DFT results

Formula & Space group & Case & Functional & Remark & Result & lab value \\
\hline
Ge$_{5}$Si$_{3}$ & P3m1, No. 156 & -2.4% uniaxial strain along [0001] & DFT-PBEsol & - & energy relative to the unstrained structure 6.649 meV atom⁻¹; uniaxial stress σ (positive in tension) -3.899 GPa & - \\
Mg$_{2}$CdZn$_{2}$O$_{5}$ & Imm2, No. 44 & - & DFT-PBEsol & doubtful & hole effective mass (harmonic mean over directions) 0.770 m_e & - \\
AuClTe₂ & Cmcm, no. 63 & uniaxially strained by -0.5% along [100] & PBE+D3(BJ) & doubtful & density of states within about 0.2 eV of the Fermi energy 0.118 states/eV per atom & - \\
Ge$_{3}$Si$_{3}$N$_{8}$ & R3, No. 146 & +1% biaxial strain in the (0001) plane & MACE-MPA-0 (machine-learned potential) & - & average volume per atom 10.9 Å3/atom & - \\
Sc$_{3}$BN$_{4}$ & P2$_{1}$/m, No. 11 & - & rev-vdW-DF2 & - & calculated bandgap energy 0.57 eV & - \\
Mo$_{6}$GaAs & Pm$\bar{3}$, No. 200 & on the lattice of Mo6GaSb & rev-vdW-DF2 & - & density of states within about 0.2 eV of the Fermi energy 0.514 states/eV per atom & - \\
Al$_{4}$B$_{3}$P$_{7}$ & Cm, No. 8 & +1% biaxial strain in the (001) plane & PBE+D3 & doubtful & hole effective mass (harmonic mean over directions) 0.343 m_e & - \\
AgCuCl2 & P4/mmm & - & GW (G₀W₀@PBE) & - & calculated E$_{g}$^dir 1.952 eV & - \\
corundum-type Mg$_{4}$Ta$_{2}$O$_{9}$ & P$\bar{3}$c1, No. 165 & +3% biaxial strain in the (11-20) plane & rSCAN & - & calculated bandgap energy 4.75 eV & - \\
EuBi3 & P4/mmm & +1.5% biaxial strain in the (001) plane & PET-OMat-S (machine-learned potential) & - & average volume per atom 31.8 Å3/atom & - \\
ferroelectric orthorhombic zirconium oxide & - & +1.2% uniaxial strain along [100] & DFT (LDA) & - & calculated bandgap energy 3.83 eV & unstrained ZrO2 (P21/c): band gap 5.5 eV \\
Al$_{4}$InN$_{5}$ & Immm, No. 71 & - & PET-OMat-S (machine-learned potential) & - & average volume per atom 9.4 Å3/atom & - \\
WSeTe & P$\bar{6}$m2, No. 187 & +1% biaxial strain in the (0001) plane, other dimensions held & HSE06@PBE & - & calculated bandgap energy 0.93 eV & - \\
Mo$_{4}$S$_{5}$Te$_{3}$ & Pm, No. 6 & - & vdW-DF-cx & - & average volume per atom 20.5 Å3/atom & - \\
wurtzite cadmium(II) selenide & P6$_{3}$mc, No. 186 & -1% uniaxial strain along [0001] & DFT-PBE & - & average volume per atom 29.7 Å3/atom & unstrained CdSe (P63mc): volume 28.05 Å³/atom (diffraction) \\
TiNb$_{3}$Ru$_{4}$ & Cmmm, No. 65 & - & DFT (LDA) & - & density of states within about 0.2 eV of the Fermi energy 0.963 states/eV per atom & - \\
CsRb3I2Br2 & I4/mmm & - & DFT-PBE & - & frequency of the lowest Γ-point optical mode (negative values denote imaginary frequencies) 25.78 cm^-1; ⟨ε$_{∞}$⟩ 2.578; static refractive index n(0) averaged over directions 1.605; double refraction (n$_{e}$ − n$_{o}$) -0.006 & - \\
Ge$_{13}$Si & R3m, No. 160 & - & Tersoff (force field) & - & average volume per atom 22.4 Å3/atom & - \\
K2TaNbO6 & P4/mmm & - & DFT-r2SCAN & - & calculated bandgap energy 2.15 eV & KTa0.5Nb0.5O3 (alloy): band gap 3.6 eV \\
CdPTe3 & R-3 & +5.4% shear strain between [1-100] and [11-20] & rev-vdW-DF2 & - & energy relative to the unstrained structure 5.394 meV atom⁻¹; τ 1.058 GPa & - \\
14H-carborundum & - & +1.5% biaxial strain in the (10-10) plane, other dimensions held & DFT-r2SCAN & - & mean biaxial stress (tension positive) 8.475 GPa & - \\
Sc2TaNbO8 & C2 & - & SevenNet-l3i5 (machine-learned potential) & without LO-TO splitting & highest phonon wavenumber at q = 0 (without LO–TO splitting) 784 cm^-1 & - \\
SnAs$_{2}$S$_{2}$Te$_{2}$ & I$\bar{4}$m2, No. 119 & - & DFT-PBE & - & theoretical density 5.424 g/cc; mean distance to the closest neighbouring atom 2.728 Å; unit-cell parameter a 5.825 Å; c-axis lattice parameter 10.61 Å; As-site bond length averaged over the 6 nearest neighbours 2.854 Å & - \\
nickel (Ni) & - & - & DFT-PBEsol & - & density of states within about 0.2 eV of the Fermi energy 1.660 states/eV per atom; mean carrier speed at the Fermi energy 2.847 10⁵ m/s; spin polarisation near the Fermi level -79.52 %; Hill-averaged shear modulus G$_{H}$ 107.5 GPa; Young's modulus (Voigt–Reuss–Hill average) 278.6 GPa; elastic tensor component C$_{11}$ 316.7 GPa & shear modulus 77 GPa (annealed), Young's modulus 200 GPa (fcc), C11 250.8 GPa (fcc, single crystal, 300 K, adiabatic) \\
In$_{6}$PAs$_{5}$ & Cm, No. 8 & -4.5% biaxial strain in the (100) plane & DFT-HSE06 & - & calculated E$_{g}$^dir 0.592 eV & - \\
SnSi$_{4}$C$_{3}$Ge$_{2}$ & P3m1, No. 156 & at 10 GPa & DFT-PBEsol & - & density of states within about 0.2 eV of the Fermi energy 0.170 states/eV per atom & - \\
Sn$_{2}$PbSe$_{3}$ & P$\bar{3}$m1, No. 164 & - & DFT-PBE & - & formation enthalpy -0.48 eV atom⁻¹ & - \\
Heusler AuCuZn$_{2}$ & - & - & DFT-PBEsol & - & theoretical density 11.66 g/cc; mean distance to the closest neighbouring atom 2.625 Å; unit-cell parameter a 6.063 Å; Cu-site bond length averaged over the 8 nearest neighbours 2.625 Å & a = 6.127 Å (diffraction) \\
KFe$_{2}$BiAs & I4mm, No. 107 & +1.5% biaxial strain in the (100) plane & WC & - & magnetization M 0.81 μB per atom & - \\
Tl$_{3}$AsSe$_{2}$S & Cm, No. 8 & +1.6% uniaxial strain along [001], other dimensions held & PBE0@PBE & - & calculated bandgap energy 2.19 eV & - \\
tantalum(V) oxide (Ta$_{2}$O$_{5}$) & Pmmn, No. 59 & - & DFT-PBE & without LO-TO splitting & highest phonon wavenumber at q = 0 (without LO–TO splitting) 973 cm^-1 & - \\
NaLiBa$_{2}$Bi$_{2}$ & P$\bar{6}$2m, No. 189 & - & PET-OMat-S (machine-learned potential) & without LO-TO splitting & highest phonon wavenumber at q = 0 (without LO–TO splitting) 249 cm^-1 & - \\